{"formula": "Cs4Cu2PBi", "sg": "Amm2", "xc": "DD-RSH-CAM", "theoretical E_g^dir [eV]": 1.757, "50th-percentile optical transition energy [eV]": 4.041}
{"formula": "Ga4BPAs4", "sg": "Imm2", "case": "+1% biaxial strain in the (100) plane", "xc": "PBE0", "theoretical E_g^dir [eV]": 1.659}
{"formula": "Cd8Mg2SeSTe8", "sg": "P1", "xc": "hybrid DFT (HSE06)", "theoretical E_g^dir [eV]": 1.696}
{"formula": "zinc-blende BeSe", "sg": "F-43m", "case": "-2% biaxial strain in the (111) plane", "xc": "hybrid DFT (HSE06)", "theoretical E_g^dir [eV]": 5.407, "reciprocal of the direction-averaged inverse hole effective mass [mₑ]": 0.348, "E_strain [meV per atom]": 8.973, "average in-plane normal stress (+ tensile, − compressive) [GPa]": -4.270, "measured": "unstrained BeSe (zincblende, F-43m): smallest direct gap = 5.5 eV (direct gap at zone centre)"}
{"formula": "C14H12O8S4", "sg": "P-1", "xc": "r²SCAN+D4", "theoretical E_g^dir [eV]": 0.938}
{"formula": "CuAu-ordered copper aluminium disulphide", "xc": "GW (G₀W₀@HSE06)", "theoretical E_g^dir [eV]": 2.852, "measured": "CuAlS2 (chalcopyrite, I-42d): band gap = 3.49 eV (direct)"}
{"formula": "disodium disulfide", "sg": "Cmce", "case": "strained +1.5% in shear between [100] and [010]", "xc": "vdW-DF-cx", "theoretical E_g^dir [eV]": 1.958}
{"formula": "C6H11NSe5", "sg": "P1", "case": "under 4 GPa pressure", "xc": "TPSSh", "theoretical E_g^dir [eV]": 1.983}
{"formula": "Mg2Zn3S4Te", "sg": "R3m", "xc": "M08-SO", "theoretical E_g^dir [eV]": 2.877, "50th-percentile optical transition energy [eV]": 8.797}
{"formula": "K2BaSnI6", "sg": "R3", "xc": "SCAN0", "theoretical E_g^dir [eV]": 4.516}
{"formula": "Mg2Ge5ZnO8", "sg": "P4mm", "case": "under 0.5 GPa pressure", "xc": "B3LYP", "theoretical E_g^dir [eV]": 2.441, "50th-percentile optical transition energy [eV]": 7.466}
{"formula": "C10H12N2O4", "sg": "P-1", "xc": "HSE06+D3", "theoretical E_g^dir [eV]": 5.332}
{"formula": "La2Ni2O7", "sg": "Fd-3m", "xc": "hybrid DFT (HSE06)", "theoretical E_g^dir [eV]": 1.397, "isotropic shear modulus μ (Hill approximation) [GPa]": 89.68, "VRH-averaged elastic modulus E [GPa]": 231.4, "elastic stiffness constant C11 [GPa]": 275.1, "elastic stiffness constant C12 [GPa]": 138.1, "elastic stiffness constant C44 [GPa]": 107.4}
{"formula": "C11H7N", "sg": "P21", "xc": "HSE06+D3", "theoretical E_g^dir [eV]": 3.596}
{"formula": "KLiCrO4", "sg": "I-4", "case": "(001) plane strained biaxially by +2%, remaining dimensions unchanged", "xc": "MGGAC", "theoretical E_g^dir [eV]": 3.539}
{"formula": "In3Ga3P5As", "sg": "P3m1", "case": "uniaxial strain ∥ [1-100]: +1%", "xc": "HSE06@PBE", "theoretical E_g^dir [eV]": 1.262}
{"formula": "orthorhombic germanium(II) sulfide", "sg": "Pnma", "xc": "PBEsol0", "theoretical E_g^dir [eV]": 2.400, "measured": "smallest direct gap = 1.6 eV (single crystal, room-temperature absorption)"}
{"formula": "TaSbO5", "sg": "Pmc2_1", "xc": "TPSS", "theoretical E_g^dir [eV]": 1.085}
{"formula": "Ge2H6O2Te", "sg": "Cmcm", "xc": "HSE03", "theoretical E_g^dir [eV]": 3.365}
{"formula": "Hf3ZrO8", "sg": "Pmmm", "xc": "hybrid DFT (HSE06)", "theoretical E_g^dir [eV]": 5.108}
{"formula": "CdSc2SnO6", "sg": "R3", "xc": "GW (G₀W₀@r²SCAN)", "theoretical E_g^dir [eV]": 4.450}
{"formula": "BaHfSb2O8", "sg": "P-3m1", "xc": "DFT (PBEsol)", "theoretical E_g^dir [eV]": 2.409}
{"formula": "C15H26O3S", "sg": "P1", "case": "at 1.5 GPa", "xc": "evGW0@r²SCAN", "theoretical E_g^dir [eV]": 7.381}
{"formula": "LiSbSe2", "sg": "R-3m", "case": "same cell size and shape as InSbSe2", "xc": "hybrid DFT (HSE06)", "theoretical E_g^dir [eV]": 1.383}
{"formula": "barium difluoride", "sg": "P4/nmm", "case": "uniaxial strain ∥ [110]: -0.5%", "xc": "hybrid DFT (HSE06)", "theoretical E_g^dir [eV]": 8.476, "E_strain [meV per atom]": 0.048, "σ_uniaxial (tensile > 0) [GPa]": -0.173, "measured": "unstrained BaF2 (fluorite, Fm-3m): smallest direct gap = 11.0 eV (single crystal, Γ15-Γ1 interband transition, above exciton peak, reflection spectra)"}
{"formula": "wurtzstannite copper zinc silicon selenide", "case": "under 2 GPa pressure", "xc": "mBJ", "theoretical E_g^dir [eV]": 1.413, "measured": "Cu2ZnSiSe4 (wurtz-stannite, Pmn21) at ambient pressure: smallest direct gap = 2.35 eV (300 K)"}
{"formula": "Ba2TiSnS6", "sg": "P4mm", "xc": "hybrid DFT (HSE06)", "theoretical E_g^dir [eV]": 0.713}
{"formula": "Sr2ZrHfO6", "sg": "Fm-3m", "case": "on the lattice of Sr2ZrTiO6", "xc": "mTASK", "theoretical E_g^dir [eV]": 5.277}
{"formula": "In2GaAlO6", "sg": "Cm", "case": "(010)-plane biaxial strain: -0.5%", "xc": "PBE0@PBE", "theoretical E_g^dir [eV]": 4.282}
{"formula": "ZrSe2O6", "sg": "P-3m1", "xc": "HSE06+D3", "remark": "doubtful: it relaxed to a cell whose proportions differ from the given one's by over 8%", "theoretical E_g^dir [eV]": 5.612, "reciprocal of the direction-averaged inverse hole effective mass [mₑ]": 2.012}
{"formula": "CuGaCl4", "sg": "I-4", "xc": "GW (G₀W₀@r²SCAN)", "theoretical E_g^dir [eV]": 3.835}
{"formula": "Al8C2S7O", "sg": "Cm", "case": "+1.5% biaxial strain in the (010) plane", "xc": "MS-PBEl", "theoretical E_g^dir [eV]": 2.574}